Simulation summary

According to r2SCAN+D3(BJ), 3R-Se2Ta has an a-axis length of 3.450 Å, a cell length c of 19.30 Å, a D_calc of 8.487 g cm⁻³, an average nearest-neighbour interatomic distance of 2.593 Å and a minimum distance from Ta to any other atom of 2.592 Å. Measurements on it find a = 3.437 Å (3R) and a density of 8.6 g/cm³ (3R).
According to GGA-PBE, O3Sb2 (No. 56) has a calculated minimum direct band gap of 1.929 eV. As measured, O3Sb2 (Pccn) has an optical gap of 3.3 eV (orthorhombic).
According to MACE-MPA-0 (machine-learned potential), CGeSi3 (No. 160) (+1.2% biaxial strain in the (0001) plane) has an average volume per atom of 17 Å3/atom.
According to GFN1-xTB (tight binding), Bi3SbSe6 (No. 166) has a G_VRH of 12.02 GPa, a VRH Young's modulus of 31.81 GPa, an elastic stiffness c11 of 67.12 GPa, an elastic stiffness c12 of 26.49 GPa, an elastic stiffness c13 of 18.13 GPa and an elastic stiffness c33 of 32.33 GPa.
At the r²SCAN level, Br3Cu2Na (No. 63) (remark: doubtful) shows a mh* (harmonic average over directions) of 2.622 m_e.
At the SevenNet-l3i5 (machine-learned potential) level, BrF5K2Os (No. 107) shows an average volume per atom of 20 Å3/atom.
At the GGA-PBEsol level, LaAlSc2O6 (P-3m1) shows a calculated minimum direct band gap of 3.160 eV.
At the GGA-PBE level, HfMg4O8Sn (No. 10) shows an average volume per atom of 12 Å3/atom.
According to GGA-PBEsol, Li2MnO4Si (No. 42) (+1% biaxial strain in the (100) plane, other dimensions held) has a maximum local spin moment of 4.344 Bohr magnetons, an E(ε) − E(0) of 1.092 meV/atom and an average of the two in-plane principal stresses (tension taken as positive) of 2.189 GPa.
At the AM05 level, GeP4Si2Sn (No. 82) shows a D(E) averaged from about 0.2 eV below to about 0.2 eV above EF of 0.329 states/eV per atom.
According to GGA-PBE, GeSiO4 (Cmmm) (+1.5% uniaxial strain along [100], other dimensions held) has a low-frequency dielectric constant of 14.
At the GGA-PBEsol level, ordered Ta0.125Nb0.875N (No. 42) shows a maximum first-shell bond length around niobium of 2.221 Å.
According to PET-MAD-S 1.6 (machine-learned potential), Li2TaNbS6 (R3) has an enthalpy of formation of -1.1 eV per atom.
At the GGA-PBE level, ReSSe (No. 164) (+3% biaxial strain in the (0001) plane, other dimensions held) shows a D(E) averaged from about 0.2 eV below to about 0.2 eV above EF of 1.134 states/eV per atom.
At the PET-MAD-S 1.6 (machine-learned potential) level, GaInN3Y (No. 44) shows an enthalpy of formation of -0.6 eV per atom.
At the GFN1-xTB (tight binding) level, GaAl4As5 (R3m) (+2.4% uniaxial strain along [0001]) shows an average volume per atom of 22 Å3/atom.
At the GFN1-xTB (tight binding) level, ordered Ga0.75Al0.25N (No. 8) shows an average volume per atom of 13 Å3/atom.
At the GGA-PBEsol level, Cu2MnS4Sn (No. 121) (on the lattice of Cu2MnSnSe4) shows a maximum local spin moment of 4.226 Bohr magnetons. In the lab, Cu2MnS4Sn (I-42m) shows an ordered moment of 4.28 μB (for Mn, at 2 K, by neutron diffraction, on a single crystal).
At the MACE-MPA-0 (machine-learned potential) level, Al3O6Sc (No. 8) shows an enthalpy of formation of -3.2 eV per atom.
According to r2SCAN+D3(BJ), Mo3S2Se6W (No. 8) (-3% biaxial strain in the (100) plane) has an average volume per atom of 19 Å3/atom.
At the MACE-MPA-0 (machine-learned potential) level, a 2D form of Br6PbTi (+0.8% uniaxial strain along a shortest lattice vector) shows an E(ε) − E(0) of 0.081 meV/atom and a σ2D (uniaxial, tensile positive) of 0.055 N/m.
At the GGA-PBEsol level, GeO3Ti (No. 148) shows a softest optical mode frequency at q = 0 (negative if unstable) of 100.8 cm^-1.
At the r²SCAN level, Al2BiLaO6 (No. 123) (remark: doubtful) shows a mh* (harmonic average over directions) of 1.215 m_e.
According to GGA-PBEsol, CoPd (R-3m) (-0.5% uniaxial strain along [0001]) has an a-axis length of 2.645 Å, a cell length c of 12.65 Å, a D_calc of 10.75 g cm⁻³, an average nearest-neighbour interatomic distance of 2.603 Å, a shortest Pd nearest-neighbour distance of 2.603 Å and a maximum first-shell bond length around palladium of 2.645 Å.
According to GGA-PBEsol, AlAuGa (No. 216) (+4.5% biaxial strain in the (001) plane, other dimensions held) has a D(E) averaged from about 0.2 eV below to about 0.2 eV above EF of 0.329 states/eV per atom, a mean carrier speed at the Fermi energy of 10.14 10⁵ m/s, an E(ε) − E(0) of 44.70 meV/atom and an average of the two in-plane principal stresses (tension taken as positive) of 7.801 GPa.
According to GGA-PBEsol, Co3Ge2SiW3 (No. 189) has an enthalpy of formation of -0.1 eV per atom.
At the GLLB-SC level, GeSi3O8 (Pmmm) (at 15 GPa) shows a mh* (harmonic average over directions) of 1.401 m_e.
At the PBEsol+D3(BJ) level, As4OSe (No. 7) (at 1 GPa) shows a D(E) averaged from about 0.4 eV below to about 0.4 eV above EF of 0.329 states/eV per atom.
At the PET-OMat-S (machine-learned potential) level, AlMg (No. 166) (-2% uniaxial strain along [1-100]) shows a softest optical mode frequency at q = 0 (negative if unstable) of 141.2 cm^-1.
At the GGA-PBEsol level, CHfSiTi (No. 31) (-2.4% biaxial strain in the (001) plane) shows a maximum first-shell bond length around titanium of 2.598 Å and an out-of-plane strain normal to (001) of 0.465 %.
At the PET-OMat-S (machine-learned potential) level, Co2FeNi (No. 123) shows a softest optical mode frequency at q = 0 (negative if unstable) of 184.3 cm^-1.
At the GW (G0W0@PBE) level, ordered Ga0.5Al0.5N (No. 156) shows a calculated VBM–CBM gap of 4.1 eV.